First-principles data

r2SCAN meta-GGA run on spinel CdCr2O4 [Fd-3m] finished: highest magnetic moment on any atom = 2.45 Bohr magnetons, saturation magnetisation μ_0M_s = 0.00 T, E(lowest non-FM order) − E(FM) = -2 meV per magnetic atom
r2SCAN meta-GGA run on rhombohedral Zr3Co8Cu [R-3m, rhombohedral] (remark: the magnetic order is undecided) finished: highest magnetic moment on any atom = 1.62 Bohr magnetons, saturation magnetisation μ_0M_s = 0.00 T, absolute value of the spin polarization at EF = 0.00 %, E(lowest non-FM order) − E(FM) = -1 meV per magnetic atom
r²SCAN+rVV10 run on orthorhombic BiMoO4 [Pnna, orthorhombic] (remark: the magnetic order is undecided) finished: highest magnetic moment on any atom = 0.47 Bohr magnetons, saturation magnetisation μ_0M_s = 0.13 T, absolute value of the spin polarization at EF = 75 %, E(lowest non-FM order) − E(FM) = 2 meV per magnetic atom
r²SCANh run on monoclinic Sr8Cu8BrF31 [Cm, monoclinic] (remark: the magnetic order is undecided) finished: highest magnetic moment on any atom = 0.81 Bohr magnetons, saturation magnetisation μ_0M_s = 0.00 T, E(lowest non-FM order) − E(FM) = -1 meV per magnetic atom
r²SCAN+rVV10 run on cubic Ti3CBi [Pm-3m, cubic] (remark: the magnetic order is undecided) finished: highest magnetic moment on any atom = 0.50 Bohr magnetons, saturation magnetisation μ_0M_s = 0.36 T, absolute value of the spin polarization at EF = 35 %, E(lowest non-FM order) − E(FM) = 2 meV per magnetic atom
r2SCAN meta-GGA run on Zr5As2Te4 [C2/m] (remark: the magnetic order is undecided) finished: highest magnetic moment on any atom = 0.20 Bohr magnetons, saturation magnetisation μ_0M_s = 0.02 T, absolute value of the spin polarization at EF = 13 %, E(lowest non-FM order) − E(FM) = 4 meV per magnetic atom
r²SCAN+U run on orthorhombic Mn16O3TeF24 [I222, orthorhombic] finished: highest magnetic moment on any atom = 4.20 Bohr magnetons, saturation magnetisation μ_0M_s = 0.00 T, E(lowest non-FM order) − E(FM) = -25 meV per magnetic atom
r²SCAN+rVV10 run on BaCo [R-3m] finished: highest magnetic moment on any atom = 1.75 Bohr magnetons, saturation magnetisation μ_0M_s = 0.29 T, absolute value of the spin polarization at EF = 15 %, E(lowest non-FM order) − E(FM) = 18 meV per magnetic atom
r2SCAN meta-GGA run on tetragonal Ba16YZr7O32 [P4/mmm, tetragonal] (remark: the magnetic order is undecided) finished: highest magnetic moment on any atom = 0.26 Bohr magnetons, saturation magnetisation μ_0M_s = 0.01 T, absolute value of the spin polarization at EF = 52 %, E(lowest non-FM order) − E(FM) = -1 meV per magnetic atom
r²SCAN0 run on triclinic Hf7TaO16 [P1, triclinic] (remark: the magnetic order is undecided) finished: highest magnetic moment on any atom = 0.38 Bohr magnetons, saturation magnetisation μ_0M_s = 0.00 T, E(lowest non-FM order) − E(FM) = 0.0 meV per magnetic atom
r2SCAN meta-GGA run on tetragonal Mn5Ga2Si [I4/mmm, tetragonal] (remark: the magnetic order is undecided) finished: highest magnetic moment on any atom = 3.51 Bohr magnetons, saturation magnetisation μ_0M_s = 0.76 T, absolute value of the spin polarization at EF = 21 %, E(lowest non-FM order) − E(FM) = -60 meV per magnetic atom
r2SCAN meta-GGA run on CsCr5S8 [C2/m] finished: highest magnetic moment on any atom = 2.75 Bohr magnetons, saturation magnetisation μ_0M_s = 0.00 T, E(lowest non-FM order) − E(FM) = -13 meV per magnetic atom
r2SCAN meta-GGA run on rhombohedral Y2Fe17 [R-3m, rhombohedral] finished: highest magnetic moment on any atom = 2.91 Bohr magnetons, saturation magnetisation μ_0M_s = 1.92 T, absolute value of the spin polarization at EF = 47 %, E(lowest non-FM order) − E(FM) = 189 meV per magnetic atom; vs experimental value: ordered moment 1.94 μB (for Fe, 10 K, neutron powder diffraction), saturation moment per atom 1.79 μB (Th2Zn17 type)
r²SCAN+U+rVV10 run on Ba2CuF6 [Cmce] (remark: the magnetic order is undecided) finished: highest magnetic moment on any atom = 0.79 Bohr magnetons, saturation magnetisation μ_0M_s = 0.09 T, E(lowest non-FM order) − E(FM) = 0.0 meV per magnetic atom
r²SCAN+rVV10 run on Co2CuSnGe [P-6m2] finished: highest magnetic moment on any atom = 1.41 Bohr magnetons, saturation magnetisation μ_0M_s = 0.00 T, absolute value of the spin polarization at EF = 0.00 %, E(lowest non-FM order) − E(FM) = -25 meV per magnetic atom
r2SCAN meta-GGA run on orthorhombic ZrFeCo [Imma, orthorhombic] finished: highest magnetic moment on any atom = 2.56 Bohr magnetons, saturation magnetisation μ_0M_s = 0.75 T, absolute value of the spin polarization at EF = 14 %, E(lowest non-FM order) − E(FM) = 35 meV per magnetic atom
r2SCAN meta-GGA run on rhombohedral Sc2MgHf [R-3m, rhombohedral] (remark: the magnetic order is undecided) finished: highest magnetic moment on any atom = 0.22 Bohr magnetons, saturation magnetisation μ_0M_s = 0.00 T, absolute value of the spin polarization at EF = 0.00 %, E(lowest non-FM order) − E(FM) = -2 meV per magnetic atom
r2SCAN meta-GGA run on SrCeIr4Ge4 [P4/mmm] (remark: the magnetic order is undecided) finished: highest magnetic moment on any atom = 0.97 Bohr magnetons, saturation magnetisation μ_0M_s = 0.00 T, absolute value of the spin polarization at EF = 0.00 %, E(lowest non-FM order) − E(FM) = -3 meV per magnetic atom
r2SCAN meta-GGA run on Y2ThCo [Pnma] (remark: the magnetic order is undecided) finished: highest magnetic moment on any atom = 0.09 Bohr magnetons, saturation magnetisation μ_0M_s = 0.09 T, absolute value of the spin polarization at EF = 26 %, E(lowest non-FM order) − E(FM) = 4 meV per magnetic atom
r²SCAN+rVV10 run on cubic CuCd24Be7Se32 [P-43m, cubic] (remark: the magnetic order is undecided) finished: highest magnetic moment on any atom = 0.29 Bohr magnetons, saturation magnetisation μ_0M_s = 0.01 T
r2SCAN meta-GGA run on monoclinic Cd3ReO6 [P21/c, monoclinic] finished: highest magnetic moment on any atom = 0.40 Bohr magnetons, saturation magnetisation μ_0M_s = 0.00 T, E(lowest non-FM order) − E(FM) = -2 meV per magnetic atom
r2SCAN meta-GGA run on orthorhombic La3BiCu2O8 [Amm2, orthorhombic] finished: highest magnetic moment on any atom = 0.47 Bohr magnetons, saturation magnetisation μ_0M_s = 0.00 T
r2SCAN meta-GGA run on beta-Mn3Al9Si finished: highest magnetic moment on any atom = 1.94 Bohr magnetons, saturation magnetisation μ_0M_s = 0.33 T, absolute value of the spin polarization at EF = 4 %, E(lowest non-FM order) − E(FM) = 8 meV per magnetic atom
r2SCAN meta-GGA run on orthorhombic Dy2MgCo2 [Immm, orthorhombic] (remark: 4f moments left out) finished: highest magnetic moment on any atom = 1.20 Bohr magnetons, saturation magnetisation μ_0M_s = 0.00 T, absolute value of the spin polarization at EF = 0.00 %, E(lowest non-FM order) − E(FM) = -70 meV per magnetic atom